First-principles data

SiOF₂ [P2₁2₁2₁, No. 19] by r2SCAN+rVV10 → atomic volume 13 Å3/atom
UTi₂TeO₁₀ [C2/c, No. 15] by r2SCAN (remark: without LO-TO splitting) → highest optical phonon frequency at Γ 957 cm⁻¹
K₂TeSe₂ [Cmc2₁, No. 36] by HSE06 → computed min. direct gap 1.48 eV
PbV₂O₆ [Cm, No. 8] by r2SCAN+rVV10 → ΔHf -2.3 eV atom⁻¹; vs experimental value: PbV2O6 (Pnma): formation enthalpy = -1842 kJ/mol (room-temperature solution calorimetry)
NH₄Li₂Be₂F₇ [Pnma, No. 62] by HSE06 → computed min. direct gap 9.78 eV
TiRe [Pm-3m] by PBEsol → electron-phonon-coupling-weighted log-average phonon energy 19.7 meV, product λ⟨ω²⟩ of EPC constant and mean square phonon frequency 176 meV²
BaSi₈ [R3̄m, No. 166] by PBEsol, quasi-harmonic to first order → direction-averaged linear CTE at 300 K from PBEsol 4.1 ppm/°C, PBEsol mean coefficient of linear thermal expansion (CLTE) between 300 and 1000 K 4.9 ppm/°C, mode-averaged Grüneisen parameter at 300 K calculated with the PBEsol functional 0.57, isochoric thermal pressure coefficient at 300 K calculated with the PBEsol functional 0.91 MPa/K
BaCdSnAs₂ [Cmc2₁, No. 36] by r2SCAN+rVV10 → ΔHf -0.6 eV atom⁻¹
Cs₂PoF₆ [P3̄m1, No. 164] by r2SCAN → maximum phonon frequency ω_max at the Gamma point (no NAC) 509 cm⁻¹, Raman shift of the strongest line from 120 to 400 cm⁻¹ 177 cm⁻¹, Raman scattering efficiency of the strongest peak in the 120–400 cm⁻¹ range 39.3 10⁻⁹ per cm and steradian, combined scattering efficiency of all Raman peaks from 120 to 400 cm⁻¹ (longitudinal optical phonons omitted) 52.0 10⁻⁹ per cm and steradian, peak area of the strongest Raman mode in the 120–400 cm⁻¹ region normalized to the area of the entire spectrum 18 %
CaPd₂B₂C [I4/mmm, No. 139] by r2SCAN → density ρ 6.20 g/cc, cohesion energy 5.51 eV atom⁻¹, total DOS at the Fermi energy 0.199 per eV per atom
La₂Ge₂I [P6₃/mmc, No. 194] by r2SCAN+rVV10 → ΔHf -1.1 eV atom⁻¹
CaLa2Te4 [I-42d] by DD-r2SCANH with spin-orbit coupling → computed band gap 1.8 eV
ordered Cs₀.₅Rb₀.₅N₃ [R3̄m, No. 166] by HSE06 → computed min. direct gap 5.03 eV, computed band gap with SOC 5.02 eV
LiAuS₂ [C2/m, No. 12] by r2SCAN (remark: without LO-TO splitting) → highest optical phonon frequency at Γ 359 cm⁻¹
BaSbO₃ [Fm3̄m, No. 225] by r2SCAN+rVV10 → ¹²¹Sb quadrupole coupling constant 0.00 mm/s
Hg₃Zn₂(PO₄)₂ [P2₁/c, No. 14] by HSE06 → computed band gap 3.2 eV
Pt₂InBi [P6̄m2, No. 187] by phonons alone in r2SCAN, at 300 K → electron λ_mfp (300 K, r2SCAN) 10.9 nm
Mg₆Ni₁₆P₇ [Fm3̄m, No. 225], compare: mixture by RPBE against the same mixture → RPBE energy relative to the mixture of competing phases 32 meV atom⁻¹
Ruddlesden–Popper NaSmTiO₄ [P4/nmm, No. 129] by r2SCAN → high-frequency dielectric constant 4.15, min ω_opt(Γ) 59 cm⁻¹, highest Γ-point phonon frequency including LO–TO splitting 908 cm⁻¹, average frequency of the IR-active modes 143 cm⁻¹
ordered Nb₃Sn₀.₂₅Ge₀.₇₅ [Fm3̄, No. 202] by r2SCAN → ΔHf -0.3 eV atom⁻¹
NaCaBi [Pnma, No. 62] by a calculation of effective masses (r2SCAN on HSE06+D3's structure, without spin-orbit coupling) → average effective mass of holes 0.43 m₀, electron DOS mass 0.16 m₀, electron effective mass in the lightest direction 0.13 m₀, largest principal value of the conduction-band effective mass tensor 0.22 m₀, energy separation to the next conduction band at the CBM 0.25 eV, DOS effective mass md* for holes 0.61 m₀
KCu₃Te₂ [C2/m, No. 12] by r2SCAN, of the electrons alone, at long wavelengths → birefringence magnitude 0.583
Ni3InC [Pm-3m] by r2SCAN → ΔHf -0.1 eV atom⁻¹
AlPO₄ [I4̄3d, No. 220] by HSE06, on the structure from r2SCAN+rVV10, of the electrons alone, at long wavelengths → HSE06 refractive index 1.450, Δn (HSE06) 0.000; vs experimental value: AlPO4 (berlinite): refractive index = 1.529 (at 589 nm, single tabulated index)
CaHI [P4/nmm, No. 129] by rev-vdW-DF2 → ΔHf -1.2 eV atom⁻¹
inverse perovskite LiBaF₃ by r2SCAN → static dielectric constant ε0 13; vs experimental value: static permittivity = 11.71 (cubic)
T2 phase W₅SiB₂ by r2SCAN → energy width of the hyperbolic regime 0.00 eV, chroma C* 14, L* 84, CIELAB a* 0.00, CIELAB b* 14, minimum plasma energy over polarizations 5.15 eV
La2ZnSb [Fm-3m] by r2SCAN+rVV10 → ΔHf -0.7 eV atom⁻¹
SrPtP2 [Cmcm] by r2SCAN → density ρ 6.75 g/cc, signed distance to the hull of all other phases (positive above) 70 meV atom⁻¹, cohesion energy 4.58 eV atom⁻¹, total DOS at the Fermi energy 0.03 per eV per atom
CaTaN2 [P63/mmc] by r2SCAN, from the optical spectrum → plasma frequency of the Drude term 5.20 eV
Al₂BP₂O₈(PO₄) [I4̄, No. 82] by r2SCAN → high-frequency dielectric constant 2.27, min ω_opt(Γ) 41 cm⁻¹, highest Γ-point phonon frequency including LO–TO splitting 1243 cm⁻¹
PbO [C2/c, No. 15] by r2SCAN+rVV10 → atomic volume 19 Å3/atom; vs experimental value: PbO (P4/nmm): volume = 19.84 Å³/atom (diffraction)